First-principles data

CrB-type HfPt by BEEF-vdW, with its ensemble's spread -> formation enthalpy -1.07 eV/atom [experiment: formation enthalpy = -226 kJ/mol, or -1.171 eV/atom (experimental value quoted from Gachon et al.)]
B1 BaS by GGA-PBEsol -> formation enthalpy -2.14 eV/atom [experiment: formation enthalpy = -460 kJ/mol (298 K)]
Cs2Cd3Te4 [Ibam] by revPBE+D3 -> formation enthalpy -0.62 eV/atom
cubic perovskite BaZrO₃ by MS2 -> formation enthalpy -3.42 eV/atom [experiment: formation enthalpy = -1780 kJ/mol, or -3.689 eV/atom (298 K, Barin's thermochemical tables)]
Cs2TeI6 [Fm-3m] by RPBE -> formation enthalpy -0.82 eV/atom
C15 ZrCr₂ by r2SCANh -> formation enthalpy 0.14 eV/atom
Bi₂I₄O₁₃ [No. 19] by vdW-DF2 -> formation enthalpy -0.69 eV/atom
Zn2Mo3O8 [P63mc] by revPBE -> formation enthalpy -1.65 eV/atom